At the PBEsol+D3 level, KNa2Pb2Cl8 (space group P-1, triclinic) (remark: doubtful: it includes the strain energy of another functional's geometry) shows a K3Pb2Cl8–Na3Pb2Cl8 mixing energy (P-1 endmembers as reference) of 15.85 meV per atom. According to DFT-r2SCAN, the Te_Br defect (next to 2 K, 3 Rb and 1 Tl) in Rb2KTlBr4 (space group P2/m, monoclinic) (1 of 16 replaced) has a ΔE_sub of 2.98 eV. At the DFT (LDA) level, La5Si2Te (space group Fmmm, orthorhombic) shows a N(E) within ~0.4 eV of E_F of 1.159 states/eV per atom. According to DFT (LDA), AgGaSe2 (space group Pna21) has a calculated band-gap energy of 0.29 eV. Experimentally, AgGaSe2 (Pna21) has a band gap of 1.83 eV (nanostructure, UV-vis absorption edge extrapolation). According to DFT-PBEsol, the (110) face of Nb4Mo3Cr (space group P4/mmm, tetragonal) (6.7 Å thick film) has a surface energy per unit area of 2.88 J m⁻². According to TASK, a (10-10)-oriented film of PdAuSb2 (~15 Å thick, outermost Sb replaced by As) has a N(E) within ~0.2 eV of E_F of 0.416 states/eV per atom. At the DFT-r2SCAN level, Ca substituting for Sr in SrPtCu4 (space group P-6m2) (1 in 6) shows a ΔE_sub of -0.34 eV. According to r2SCAN0, the Se_O defect (5-fold site) in MgV2O6 (space group C2/m, monoclinic) (1 of 36 replaced) has a calculated largest E_g near the Fermi energy of 3.623 eV and a calculated energy gap between occupied and unoccupied states of 3.623 eV. At the r2SCAN+D3(BJ) level, WTi2VO8 (space group Cmmm, orthorhombic) (remark: not the ground state) shows a net spin moment of 0.25 μ_B/atom. At the DFT-r2SCAN level, Cd substituting for Au (site 1 of 3) in Ba4SrAu5 (space group P4/mmm) (10% Cd) shows a unit cell dimension a of 3.962 Å, a c-axis length of 19.97 Å, an average bond length at the dopant site (8 nearest neighbors) of 3.525 Å and a ΔV/V (per-atom volumes) of 1.481 %. At the DFT-HSE06 level, the (001) face of FeNb2O6 (space group C2/m, monoclinic) (17.9 Å thick film) shows a CBM depth below vacuum of 2.18 eV. According to DFT-r2SCAN, the (100) face of CaCoSi (space group P4/nmm, tetragonal) (9.7 Å thick film) has a N(E) within ~0.2 eV of E_F of 0.786 states/eV per atom. At the DFT-HSE06 level, the Ca_Ag defect in FrAg2CuSe2 (space group C2/m, monoclinic) (1 of 8 replaced) shows a calculated largest E_g near the Fermi energy of 1.861 eV, a total magnetic moment per cell of 1 μ_B and a maximum local spin moment of 0.082 μ_B. According to MS1, the (0001) face of Ca4Pt2Pd (space group R-3m, rhombohedral) (7.9 Å thick film) has a surface energy per unit area of 0.55 J m⁻². According to HSE12s, Ge7Si4C (space group Cm, monoclinic) has a N(E) within ~0.4 eV of E_F of 0.041 states/eV per atom. According to DFT-PBEsol, Co2Al (space group I4/mcm, tetragonal) has a volume per atom of 11.8 A^3/atom. According to DFT-r2SCAN, the (10-10) face of NiCu5 (space group P-3m1, trigonal) (4.3 Å thick film) has a net spin moment of 0.10 μ_B/atom. At the r2SCAN+SOC level, a neutral Ca-on-Rh antisite in Ca2RhIn3 (space group R-3m) (24-atom cell, from the pure elements) (remark: doubtful: the cell, or its vacuum, may be too small for this result) shows a defect formation enthalpy ΔH_f of 0.82 eV. At the r2SCAN+D3(BJ) level, an atomically thin sheet of ZrPt2Se5Te (space group Cm, monoclinic) (2 ML) shows a cleavage energy E_cl of 0.39 J m⁻². At the optB88-vdW level, the neutral V_Ti defect (next to 7 Rh and 1 Ti) in Ti4Rh3 (space group R-3, rhombohedral) (28-atom supercell) shows a N(E) within ~0.4 eV of E_F of 1.024 states/eV per atom. According to DFT-r2SCAN, the (11-20) face of HfPd4Al3 (space group R-3m, rhombohedral) (8.8 Å thick film) has a work function of 4.48 eV. At the DFT-PBEsol level, Sr2Zn6Ga3 (space group P-62m, hexagonal) shows a formation energy per atom of -0.26 eV per atom. According to DFT-HSE06, the Si_P defect (site 2 of 2) in Al7P4As3 (space group R3, rhombohedral) (1 of 12 replaced) (remark: doubtful: it includes the strain energy of another functional's geometry) has a ΔE_sub of 3.13 eV. According to PET-OMat-S (machine-learned potential), the (001) face of LaZnGa3 (space group P21/m, monoclinic) (11.4 Å thick film) has a surface energy per unit area of 0.72 J m⁻². At the DFT-PBEsol level, the (010) surface of HfTiNi2 (space group P21/m) (9.9 Å film) shows a N(E) within ~0.2 eV of E_F of 0.902 states/eV per atom. According to DFT-r2SCAN, MnPdPt4 (space group C2/m, monoclinic) (remark: not the ground state) has a density ρ of 17.26 g cm⁻³, an average nearest-neighbor distance of 2.747 Å, a unit cell dimension a of 4.794 Å, a b lattice parameter of 8.397 Å, a c-axis length of 4.791 Å and a lattice angle β of the conventional cell of 110.0 deg. At the DFT-r2SCAN level, the Ag_Mg defect in MgCdZnO3 (space group C2/m, monoclinic) (1 of 6 replaced) shows a unit cell dimension a of 14.19 Å, a b lattice parameter of 3.073 Å, a c-axis length of 6.223 Å, an average bond length at the dopant site (6 nearest neighbors) of 2.339 Å and a ΔV/V (per-atom volumes) of 2.034 %. According to vdW-DF-cx, TaNb5In2 (space group I4/mmm, tetragonal) has a N(E) within ~0.4 eV of E_F of 0.673 states/eV per atom. According to DFT-r2SCAN, a (010) film of Ag2AlF5 (about 14 Å thick (on the ordered crystal's own axes), with H for the outermost F) has a CBM depth below vacuum of 4.49 eV. At the MS2 level, CaMg3Mo4O16 (space group C2, monoclinic) (remark: doubtful) shows a hole effective mass m_h* harmonically averaged over directions of 2.912 m_0. According to DFT-HSE06, the (001) face of YLF (LiYF4) (5.3 Å thick film) has a CBM depth below vacuum of 1.43 eV. At the DFT-r2SCAN level, the (001) face of CuPtSb (space group Cmce, orthorhombic) (12.9 Å thick film) shows a surface energy per unit area of 1.30 J m⁻².